Crystal	Space group	System	experiment	Functional	Remark	Theoretical energy band gap [eV]
hcp aluminum	-	+0.8% uniaxial deformation along [0001]	unstrained Al (Fm-3m): band gap = 0 eV (a metal, no gap)	GW (G₀W₀@PBEsol)	-	0.00
Cd4S6SeZn3	R3m	at p = 1 GPa	-	HSE06	-	1.75
Rb4SeTe	R-3m	-	-	DD-RSH-CAM	-	3.75
Nb6PdW	I4/mmm	-	-	HSE06	-	0.00
Al2GaN3	Imm2	-	Al2GaN3 (alloy, P63mc): band gap = 4.87 eV (film, optical transmittance and reflectance)	evGW@r2SCAN	-	5.08
GaAl2BN4	I-4	-2% biaxial strain in the (001) plane	-	DD-RSH-CAM	-	5.15
CuNiPt2Zr8	I4/mmm	-	-	LDA (VWN)	-	0.00
PtSiV	Pnma	-	-	PBEsol+SOC	not the ground state	0.00